Formula, Symmetry, Functional, Result, experiment
orthorhombic lanthanum ferrite, Pnma, RPBE, local spin moment on Fe 3.62 μ_B, "ordered moment = 4.6 μB (orthorhombic perovskite, for Fe)"
D8m Cr5Si3, -, r2SCAN+rVV10, cohesive energy 4.36 eV/atom, -
rhombohedral lanthanum aluminate, R-3c, PBE0, isotropic shear modulus 107 GPa; isotropic modulus of elasticity E 273 GPa; orientation-averaged Poisson's ratio 0.273; C11 351 GPa; C12 142 GPa; C13 105 GPa, "C11 = 337 GPa (Brillouin scattering and ultrasound), C12 = 151 GPa (Brillouin scattering and ultrasound), C13 = 93 GPa (Brillouin scattering and ultrasound)"
cubic uranium dioxide, -, optB88-vdW, unit-cell parameter a 5.422 Å, a = 5.468 Å (fluorite)